orthorhombic Mg4Si2O7F2 [Imm2]
functional: r²SCAN+rVV10
V/N: 15.3 A^3/atom

orthorhombic rubidium iron fluoride RbFeF4 [Pmmn]
functional: r²SCAN+U
V/N: 15.3 A^3/atom
experimental value: RbFeF4 (Pbcm): volume = 15.30 Å³/atom (diffraction)

FeMo3S8 [Pm]
functional: r2SCAN
V/N: 18.7 A^3/atom

cubic copper vanadium sulfide CuV2S4 [Fd-3m]
functional: r²SCAN+rVV10
V/N: 16.9 A^3/atom

O'3-NaNiO2 [C2/m]
functional: r2SCAN
V/N: 9.8 A^3/atom
experimental value: volume = 9.98 Å³/atom (diffraction)

hexagonal MnFeGa intermetallic [P63/mmc]
functional: r2SCAN
V/N: 13.3 A^3/atom

CaFeIn [P-62m]
functional: r2SCAN
V/N: 23.0 A^3/atom

BaCrRuH7 [P42/mmc]
functional: r2SCAN
V/N: 11.2 A^3/atom

monoclinic BaGa2GeTe5 [C2]
functional: r2SCAN
V/N: 34.6 A^3/atom

monoclinic nickel antimonide Ni3Sb4 [P2/m], spin-restricted
functional: r²SCAN+rVV10
V/N: 18.8 A^3/atom

monoclinic yttrium tantalum oxide Y2TaO5 [C2/m]
functional: r2SCAN
V/N: 13.6 A^3/atom

monoclinic niobium molybdenum oxide NbMoO2 [Pm]
functional: r2SCAN
V/N: 13.0 A^3/atom

orthorhombic calcium aluminum thorium oxide CaAl2ThO6 [Pmn21]
functional: r2SCAN
V/N: 10.5 A^3/atom

triclinic titanium tungsten oxide TiWO5 [P-1]
functional: r²SCAN+rVV10
V/N: 11.2 A^3/atom

trigonal magnesium beryllium sulfide MgBeS2 [P3m1]
functional: r²SCAN+rVV10
V/N: 16.7 A^3/atom

rhombohedral rubidium mercury phosphide Rb2HgP [R-3m]
functional: r²SCAN+rVV10
V/N: 37.0 A^3/atom

orthorhombic silver magnesium oxide Ag2MgO2 [Ibam]
functional: r2SCAN
V/N: 17.5 A^3/atom

triclinic CaPt3P2F2 [P1]
functional: r2SCAN
V/N: 16.0 A^3/atom

orthorhombic nickel palladium oxide NiPd2O3 [Pmm2]
functional: r²SCAN+U
V/N: 11.6 A^3/atom

monoclinic Li4Cr3Nb2V3O16 [Cm]
functional: r²SCAN+U
V/N: 10.2 A^3/atom

orthorhombic Fe24AsSe3S20 [Cmm2]
functional: r2SCAN
V/N: 19.9 A^3/atom

RuTaO5 [P2/m]
functional: r²SCAN+rVV10
V/N: 13.2 A^3/atom

NiSi9 [Cmcm]
functional: r2SCAN
V/N: 18.8 A^3/atom

orthorhombic strontium calcium oxide Sr3Ca2O5 [Immm]
functional: r2SCAN
V/N: 15.8 A^3/atom